Computed values

[HSEsol] Li4BaSrTe4 (space group P2/m): cell volume per atom = 29 Å3/atom
[DFT-r2SCAN] K3AlSb2O6 (space group P-3m1): cell volume per atom = 16 Å3/atom
[r²SCAN+rVV10] TlBiO2 (space group P4/nmm): cell volume per atom = 20 Å3/atom
[DFT-r2SCAN] ScZr2P3 (space group P-3m1): cell volume per atom = 19 Å3/atom
[DFT-r2SCAN] NaAuF4 (space group I4/mcm): cell volume per atom = 14 Å3/atom; vs experiment: volume 13.90 Å³/atom (diffraction)
[DFT-HSE06] RbRa2Nb3O10 (space group P1): cell volume per atom = 15 Å3/atom
[DFT-PBE] VWNi2B2 (space group P2_1/m): cell volume per atom = 10 Å3/atom
[DFT-r2SCAN] MnFe3Rh4 (space group Im-3m): cell volume per atom = 14 Å3/atom
[DFT-r2SCAN] CsAgCl2 (space group P4/nmm): cell volume per atom = 32 Å3/atom; vs experiment: CsAgCl2 (Cmcm): volume 29.84 Å³/atom (diffraction)
[r²SCAN+U+rVV10] CrCl2·2H2O (space group C2/m): cell volume per atom = 12 Å3/atom
[r²SCAN+rVV10] CsLiO (space group P2_1/m): cell volume per atom = 19 Å3/atom
[DFT-r2SCAN] ordered Cd0.5Zn0.5Te (space group P-4m2): cell volume per atom = 32 Å3/atom